Crystal; Space group; System; Functional; Remark; Result; experimental value
In3Se2; R-3m; neutral Se on the In site (next to 3 In and 3 Se), 35-atom cell; r2SCAN; -; density of states N(E) averaged over approximately EF ± 0.4 eV 0.319 states/eV per atom; -
Na2ZnPH; P21/m; (100) surface, 17.9 Å film; PBEsol+D3(BJ); -; calculated band-gap energy 1.17 eV; -
Sc3Ir2Cu (100); Cmmm; 6.8 Å film; PBEsol; -; surface energy γ 1.69 J m⁻²; -
CsBe2I5; C2; substitutional Br impurity at the I site (site 1 of 3), 1 in 20; r2SCAN; -; energy of substitution -0.62 eV; -
MgScNi; -; (001) slab, about 8 Å thick (on the ordered crystal's own axes); HSE06; -; density of states N(E) averaged over approximately EF ± 0.2 eV 0.690 states/eV per atom; -
Sr2Zn2P3; P-1; substitutional Pb impurity at the P site (4-fold site), 1 in 12; r2SCAN+rVV10; -; "calculated largest energy gap near the Fermi level 0.270 eV; calculated energy separation between the highest filled and lowest empty states 0.000 eV"; -
beta′-MoO3; -; -; r2SCAN; -; "lattice parameter along the a axis 7.189 Å; lattice parameter b 7.626 Å; c lattice constant 10.54 Å; cell angle beta (conventional cell) 131.9 degrees"; a = 7.425 Å (neutron powder diffraction, on the paper's own axes)
ordered Ta1.5Nb1.5WC2; P3m1; neutral Ta vacancy (site 2 of 3), 48-atom cell, from the pure elements; PBEsol; -; defect formation enthalpy ΔHf 4.69 eV; -
Ba2Pt2Al (11-20); R-3m; 8.7 Å film; r2SCAN+D3(BJ); -; density of states N(E) averaged over approximately EF ± 0.2 eV 0.693 states/eV per atom; -
ordered In0.5Al0.5P0.5Sb0.5; Cm; neutral P vacancy (site 1 of 4), 32-atom cell; r2SCAN; -; "average outward displacement of the defect's nearest neighbors -0.294 Å; maximum displacement of a host atom from its unrelaxed position 1.092 Å"; -
Co2NiCu3Al6; P1; substitutional Mg impurity at the Cu site (site 2 of 3), 1 in 9; PBEsol; -; "density of states N(E) averaged over approximately EF ± 0.4 eV 0.366 states/eV per atom; spin polarization around the Fermi energy -1.56 %; largest single-site spin moment (m_max) 0.115 μB"; -
B19 TiPd; Pmma; -; optB86b-vdW; -; density of states N(E) averaged over approximately EF ± 0.4 eV 1.214 states/eV per atom; -
LaAuAgGe2; I-4m2; -; HSE06; doubtful: it includes the strain energy of another functional's geometry; heat of formation -0.61 eV per atom; -
LaYCrN4 (110); P21/m; 7.6 Å film; MACE-MPA-0 (machine-learned potential); -; surface energy γ 1.16 J m⁻²; -
Ta3Cu; Pm-3n; substitutional Nb impurity at the Ta site, 1 in 24; r2SCAN; -; "lattice parameter along the a axis 5.099 Å; avg. dopant–NN distance (14 neighbors) 2.967 Å; relative change in mean atomic volume 0.006 %"; -
HfTiIr2Co2Zn2; P-4m2; neutral Zn-on-Hf antisite, 32-atom cell; r2SCAN; -; "average outward displacement of the defect's nearest neighbors -0.065 Å; maximum displacement of a host atom from its unrelaxed position 0.066 Å"; -
SrAuP (100); I41md; 4.3 Å film; SG4; doubtful: it includes the strain energy of another functional's geometry; surface energy γ 0.85 J m⁻²; -
Sc2Ni2Si (010); C2/c; 10.0 Å film; PBEsol; -; surface energy γ 1.85 J m⁻²; -
CdSiAs2; P-4m2; neutral Cd vacancy, 32-atom cell; PBEsol; -; density of states N(E) averaged over approximately EF ± 0.4 eV 0.266 states/eV per atom; -
SrMgZn; -; (001) slab, about 8 Å thick (on the ordered crystal's own axes); vdW-DF-cx; -; density of states N(E) averaged over approximately EF ± 0.2 eV 0.572 states/eV per atom; -
ordered Cd0.5Zn0.5SiAs2; I-4; substitutional Ag impurity at the Cd site, 1 in 5; SevenNet-l3i5 (machine-learned potential); -; energy of substitution 0.70 eV; -
β-HgS; F-43m; substitutional Co impurity at the Hg site, 1 in 16; vdW-DF-cx; -; "net spin magnetic moment per cell 2.968 μB; largest single-site spin moment (m_max) 2.247 μB"; -
ordered Sc0.625Al0.375N; P2/m; substitutional O impurity at the N site (site 2 of 4), 1 in 16; SOGGA; doubtful: it includes the strain energy of another functional's geometry; energy of substitution -2.76 eV; -
Sr4RhAg (110); C2/c; 14.3 Å film; PBEsol; -; surface energy γ 0.47 J m⁻²; -
Rh2PtIn; I4/mmm; substitutional Ag impurity at the In site, 1 in 8; HSE06; -; energy of substitution 2.08 eV; -
ordered AlTe0.5Se0.5; P3m1; substitutional Ge impurity at the Al site (site 2 of 4), 1 in 16; PBEsol+D3(BJ); doubtful: the moment doesn't fit the electron count, so bands are partly filled on this k-mesh; "net spin magnetic moment per cell 0.556 μB; largest single-site spin moment (m_max) 0.073 μB"; -
BaSeP2O8; C2/m; -; PBEsol; -; heat of formation -2.09 eV per atom; -
Sn2S3Te; P1; As substituting for Te (site 1 of 2), 1 in 4; r2SCAN+D3(BJ); -; "lattice parameter along the a axis 3.679 Å; lattice parameter b 6.538 Å; c lattice constant 13.11 Å; avg. dopant–NN distance (3 neighbors) 2.683 Å; relative change in mean atomic volume -1.591 %"; -
BaHfAs2O8; C2/m; -; r2SCAN; doubtful; directionally averaged hole effective mass (harmonic mean) 3.461 m_0; -
Pd6Au5Al; Immm; neutral Au vacancy (site 2 of 3), 24-atom cell, from the pure elements; PET-MAD-S 1.6 (machine-learned potential); doubtful: it relaxed to a cell whose proportions differ from the given one's by over 8%; defect formation enthalpy ΔHf 1.49 eV; -
CaO2; C2/c; -; r2SCAN; -; "lattice parameter along the a axis 7.086 Å; lattice parameter b 3.557 Å; c lattice constant 6.690 Å; cell angle beta (conventional cell) 118.9 degrees"; -
YAgTeS; Cmm2; -; rSCAN; -; energy relative to the composition-weighted average of YAgS2 and YAgTe2 in their P-421m forms 28.21 meV/atom; -